- cubic perovskite cesium calcium fluoride, +1% (001) biaxial strain: MACE-MPA-0+D3(BJ) (machine-learned potential) E(ε) − E(0) 1.220 meV/atom, mean in-plane stress (negative in compression) 1.012 GPa
- wurtzite Si₀.₅Ge₀.₅ (P6₃mc, #186), [11̄00] axis strained uniaxially by -2.25%: GFN1-xTB (tight binding) volume per atom 22.9 Å^3/atom
- wurtzite AlN (P63mc): rSCAN calculated direct band gap 4.952 eV [observed: band gap 6.02 eV (wurtzite, 298 K)]
- Li6SiWTe8 (P-42m), -1.6% biaxial strain in the (001) plane: PBE E(ε) − E(0) 1.053 meV/atom, mean in-plane stress (negative in compression) -0.295 GPa
- HfTi3C2N2 (Pmm2): RPBE (remark: doubtful: it includes the strain energy of another functional's geometry) ΔEf -1.20 eV atom⁻¹
- trigonal AlB₂P₃ (P3m1, #156): r2SCAN (remark: doubtful: it includes the strain energy of another functional's geometry) ΔEf -0.01 eV atom⁻¹
- TiOH2 (P4/mmm): LDA (VWN) calculated electronic band gap 0.00 eV
- rhombohedral antimony (R3̄m, #166), at 6 GPa: PBE lowest zone-centre optic mode frequency (negative when imaginary) 75.29 cm⁻¹
- tetragonal HfBa₂O₄ (I4/mmm, #139): GLLB-SC calculated electronic band gap 6.37 eV
- orthorhombic SnSi₂Ge₃ (Imm2, #44), +1.2% (001) biaxial strain: GFN1-xTB (tight binding) volume per atom 24.7 Å^3/atom
- trigonal Al₂MgSiO₆ (P3̄m1, #164): PBEsol+D3(BJ) calculated electronic band gap 1.51 eV
- BaCaFe2O6 (P4/mmm), spins ferromagnetic: SCAN calculated electronic band gap 0.00 eV
- Cd2SSe (P4/mmm): LDA (remark: doubtful: it includes the strain energy of another functional's geometry) ΔEf -0.49 eV atom⁻¹
- trigonal ordered Ga₀.₅Al₀.₅N (P3m1, #156), +1.6% (0001) biaxial strain: r2SCAN electron effective mass 0.26 m_0
- K2TaSbO6 (Fm-3m): MACE-MPA-0 (machine-learned potential) isotropic aggregate VP 7.020 km/s, aggregate shear-wave velocity VS 4.274 km/s, elastic-constant Debye temperature TD 597.3 K
- Sr2PbHfO6 (P4/mmm): PBEsol electron effective mass 0.22 m_0
- hexagonal ZrSi (zirconium monosilicide) (P6₃/mmc, #194), -0.8% (0001) biaxial strain: PBEsol c lattice constant 6.850 Å, D_calc 4.985 g/cc, nearest-neighbor distance averaged over all atoms 2.720 Å, shortest Si nearest-neighbour distance 2.720 Å, largest Si–ligand distance in the first coordination shell 2.720 Å, strain component in the direction normal to (0001) 0.701 % [observed: unstrained ZrSi (Pnma): density 5.6 g/cm³]
- BiSbSeTe2 (C2/m), +3% biaxial strain in the (100) plane: PET-MAD-S 1.6+D3(BJ) (machine-learned potential) volume per atom 32.7 Å^3/atom
- alpha-quartz silica, at 20 GPa: PBE lowest zone-centre optic mode frequency (negative when imaginary) 166.5 cm⁻¹
- tetragonal hafnium oxide: HSE03 calculated electronic band gap 6.08 eV [observed: HfO2 (phase not stated): band gap 5.8 eV (approximate)]
- monoclinic In₂PdNi (C2/m, #12): r2SCAN volume per atom 18.7 Å^3/atom
- Bi2Sb2S3Se3 (R3m), +1% uniaxial strain along [1-100]: revPBE+D3 volume per atom 26.6 Å^3/atom
- hexagonal InTi₂C (P6₃/mmc, #194), [112̄0] axis strained uniaxially by +0.75%: PBE calculated electronic band gap 0.00 eV [observed: unstrained InTi2C (P63/mmc): band gap 0 eV (a metal, no gap)]
- ZrSi3C2Ge2 (P3m1): r2SCAN ΔEf 0.12 eV atom⁻¹
- rock-salt hafnium nitride (Fm3̄m, #225): r2SCAN volume per atom 11.6 Å^3/atom [observed: volume 11.53 Å³/atom (diffraction)]
- orthorhombic SnAg₂BaSe₄ (I222, #23), [001] axis strained uniaxially by -1.5%: PBEsol E(ε) − E(0) 0.653 meV/atom, uniaxial normal stress (compression negative) -0.487 GPa
- orthorhombic ordered In₀.₂₅Sc₀.₇₅N (Pmm2, #25), +1% (001) biaxial strain: MACE-MPA-0+D3(BJ) (machine-learned potential) volume per atom 13.5 Å^3/atom
- orthorhombic PbBr₂ (lead bromide) (Pnma, #62), [100] axis strained uniaxially by -2%: r2SCAN+rVV10 E(ε) − E(0) 1.077 meV/atom, uniaxial normal stress (compression negative) -0.426 GPa
- rhombohedral Si₂CN (R3̄m, #166): PET-MAD-S 1.6 (machine-learned potential) lowest zone-centre optic mode frequency (negative when imaginary) 117.0 cm⁻¹
- Mn5FeSn2 (Amm2), +1.2% biaxial strain in the (010) plane: PET-OMat-S (machine-learned potential) volume per atom 14.2 Å^3/atom
- trigonal CdPbS₂ (P3m1, #156): LDA ΔEf -0.50 eV atom⁻¹
- cubic Nb₄Ge₃C (P4̄3m, #215): PET-MAD-S 1.6 (machine-learned potential) (remark: without LO-TO splitting) top zone-centre optical mode 546 cm⁻¹